| formula | space group | case | theory | remark | result | measured |
|---|---|---|---|---|---|---|
| monoclinic GeHf5N8 | Pm | neutral Hf self-interstitial (Hf_i), 28-atom supercell | DFT-PBE | - | theoretical widest gap near the Fermi level 1.415 eV; theoretical gap between filled and empty levels 0.000 eV | - |
| tetragonal AlGa2N3 | I-4m2 | neutral vacant N site (Va_N) (next to 2 Al and 2 Ga), 30-atom supercell | DFT-PBEsol | - | theoretical widest gap near the Fermi level 2.195 eV; theoretical gap between filled and empty levels 0.000 eV | AlGa2N3 (alloy, P63mc): band gap 4.09 eV (film, photoluminescence peak) |
| tetragonal Al2PAs | P-4m2 | - | DFT-PBEsol | - | theoretical widest gap near the Fermi level 1.138 eV; theoretical gap between filled and empty levels 1.138 eV | - |
| trigonal ZnCd2MgS4 | P3m1 | neutral vacant Cd site (Va_Cd) (site 1 of 2), 32-atom supercell | rSCAN | - | theoretical widest gap near the Fermi level 2.101 eV; theoretical gap between filled and empty levels 0.000 eV | - |
| Sn3SiC4 | P-43m | Ga substituting for Sn, 1 in 12 | r2SCAN+D3(BJ) | - | theoretical widest gap near the Fermi level 1.929 eV; theoretical gap between filled and empty levels 0.000 eV | - |
| triclinic Al2Ga3InP6 | P1 | - | PBE0 | - | theoretical widest gap near the Fermi level 2.922 eV; theoretical gap between filled and empty levels 2.922 eV | - |
| nitratine (nitrate of soda) | R-3c | Cl dopant on an O site (Cl_O), 4.17% Cl doping | DFT (LDA) | - | theoretical widest gap near the Fermi level 1.184 eV; theoretical gap between filled and empty levels 0.762 eV | - |
| orthorhombic TiSi3C4 | Pmm2 | - | GFN1-xTB (tight binding) | - | theoretical widest gap near the Fermi level 0.980 eV; theoretical gap between filled and empty levels 0.980 eV | - |
| monoclinic AlIn2Sb3 | Cm | Ti dopant on an In site (Ti_In) (site 4 of 4), 12.5% Ti doping | DFT (LDA) | - | theoretical widest gap near the Fermi level 0.222 eV; theoretical gap between filled and empty levels 0.000 eV | - |
| alpha-quartz germanium oxide | P3_221 | neutral vacant Ge site (Va_Ge), 27-atom supercell | HSE06@PBE | doubtful | theoretical widest gap near the Fermi level 2.113 eV | undoped GeO2 (hexagonal, quartz type, P3121): band gap 6.6 eV |
| CoF2 | P42/mnm | - | DFT-HSE06 | doubtful | theoretical widest gap near the Fermi level 5.004 eV | - |
| tetragonal SnTiSr2O6 | I4/m | neutral vacant O site (Va_O) (6-fold site), 30-atom supercell | DFT-PBE | - | theoretical widest gap near the Fermi level 1.643 eV; theoretical gap between filled and empty levels 1.643 eV | - |
| CuPt-ordered Ga2PAs | - | neutral As antisite on the P site (As_P), 28-atom supercell | HSE06@PBE | - | theoretical widest gap near the Fermi level 1.459 eV; theoretical gap between filled and empty levels 1.459 eV | undoped Ga2PAs (alloy, F-43m): band gap 2.0 eV (300 K) |
| rhombohedral AlGaIn2O6 | R3 | - | HSE06@PBE | - | theoretical widest gap near the Fermi level 3.538 eV; theoretical gap between filled and empty levels 3.538 eV | - |
| RbCsPtI6 | F-43m | Ca substituting for Rb, 1 in 4 | rev-vdW-DF2 | - | theoretical widest gap near the Fermi level 0.203 eV; theoretical gap between filled and empty levels 0.000 eV | - |
| wurtzite AlN | P63mc | C substituting for N, 6.25% C | HSE06@PBE | - | theoretical widest gap near the Fermi level 3.629 eV; theoretical gap between filled and empty levels 1.409 eV; net spin moment of the cell 1 μB; largest spin moment on one atom 0.177 μB | undoped AlN (wurtzite, P63mc): band gap 6.2 eV (298 K) |
| trigonal AlInN2 | P3m1 | - | PBE0@PBE | - | theoretical widest gap near the Fermi level 2.704 eV; theoretical gap between filled and empty levels 2.704 eV | Al0.5In0.5N (alloy, wurtzite, P63mc): optical gap 2.56 eV (film, sputtered on sapphire, degenerate n-type 10^20-10^21 cm-3, Burstein-Moss shifted) |
| orthorhombic SnSiO4 | C222_1 | - | DFT-PBEsol | - | theoretical widest gap near the Fermi level 2.981 eV; theoretical gap between filled and empty levels 2.981 eV | - |
| gamma-lithium beryllium silicate | - | - | DFT-PBEsol | - | theoretical widest gap near the Fermi level 5.694 eV; theoretical gap between filled and empty levels 5.694 eV | - |
| α-beryllium dichloride | - | Se dopant on a Cl site (Se_Cl), 12.5% Se doping | HSE06@PBE | - | theoretical widest gap near the Fermi level 4.165 eV; theoretical gap between filled and empty levels 2.079 eV; net spin moment of the cell 1 μB; largest spin moment on one atom 0.369 μB | - |
| hexagonal Na6SbBi | P-6m2 | neutral interstitial O atom (O_i), 24-atom supercell | HSE06@PBE | - | theoretical widest gap near the Fermi level 0.589 eV; theoretical gap between filled and empty levels 0.589 eV | - |
| rhombohedral Hf7Ba2O16 | R-3 | neutral vacant O site (Va_O) (site 3 of 4), 25-atom supercell | HSE06@PBE | - | theoretical widest gap near the Fermi level 3.146 eV; theoretical gap between filled and empty levels 1.851 eV | - |
| chalcopyrite MgSiP2 | I-42d | - | DFT-r2SCAN | - | theoretical widest gap near the Fermi level 1.552 eV; theoretical gap between filled and empty levels 1.552 eV | band gap 2.2 eV |
| monoclinic MoWS2Se2 | Pm | - | PBE+D3(BJ) | - | theoretical widest gap near the Fermi level 0.784 eV; theoretical gap between filled and empty levels 0.784 eV | MoWS2Se2 (alloy, P63/mmc): optical gap 1.74 eV (nanostructure, UV-Vis absorbance) |